Simulation summary

1. Cs2NaPuBr5 (cesium sodium plutonium bromide) (Cmc21): r2SCAN+U magnetisation 0.20 T
2. K6TcF12 (potassium technetium fluoride) (P-1): r2SCAN magnetisation 0.098 T
3. NaEuHfNbO6 (F-43m): r2SCAN magnetisation 0.62 T
4. HfCoGe (Pnma): r2SCAN magnetisation 0.24 T, spin polarisation at Fermi level 18 %
5. Pu5S6 (plutonium sulfide) (C2/m): r2SCAN magnetisation 1.19 T, spin polarisation at Fermi level 81 %
6. Rb2Hg2PuTe4 (rubidium mercury plutonium telluride) (C2/m): r2SCAN+rVV10 magnetisation 0.20 T, spin polarisation at Fermi level 74 %
7. CrI2·2H2O (C2/m): r2SCAN+U+rVV10 magnetisation 0.31 T
8. Fe-Rh-Cu compound Fe2Rh3Cu (P4/mmm): r2SCAN magnetisation 1.39 T, spin polarisation at Fermi level -49 %
9. CsLiPuBr6 (cesium lithium plutonium bromide) (P-31c): r2SCAN+rVV10 magnetisation 0.13 T
10. Mg4Mo2O9 (C2/c): r2SCAN+U magnetisation 0.15 T
11. Cr3Al (Fm-3m): r2SCAN magnetisation 0.65 T
12. Sc4SnSiN (Cmcm): r2SCAN magnetisation 0.061 T, spin polarisation at Fermi level 50 %
13. Ca3Cu3(AsO4)4 (P21/c): r2SCAN magnetisation 0.034 T
14. NiPt9Sn2 (P4/mmm): r2SCAN magnetisation 0.14 T, spin polarisation at Fermi level -6 %
15. Co-Rh-Pt compound CoRh6Pt5 (Immm): r2SCAN magnetisation 0.42 T, spin polarisation at Fermi level 10 %
16. RaNiAtO6 (C2): r2SCAN+U magnetisation 0.081 T
17. CsLiNpBr5 (cesium lithium neptunium bromide) (P-1): r2SCAN+rVV10 magnetisation 0.17 T
18. KPbMoF6 (potassium lead molybdenum fluoride) (P-31c): r2SCAN+U magnetisation 0.21 T
19. Li2Lu3Ge3 (lithium lutetium germanide) (Cmcm): r2SCAN magnetisation 0.067 T, spin polarisation at Fermi level 9 %
20. Sc-Fe-Pd compound Sc2FePd9 (P4/mmm): r2SCAN magnetisation 0.29 T, spin polarisation at Fermi level -22 %
21. VTeSe4 (C2/m): r2SCAN+rVV10 magnetisation 0.087 T, spin polarisation at Fermi level 37 %
22. V-Rh-Ir-Pt compound VRhIrPt (Pmmm): r2SCAN magnetisation 0.12 T, spin polarisation at Fermi level 42 %
23. CoS2 (Pnnm): r2SCAN magnetisation 0.27 T, spin polarisation at Fermi level 100 % [experiment: CoS2 (pyrite, Pa-3): saturation moment per atom = 0.3033 μB (single crystal, magnetometry)]
24. Na3MgF6 (sodium magnesium fluoride) (R-3): r2SCAN magnetisation 0.087 T, spin polarisation at Fermi level -100 %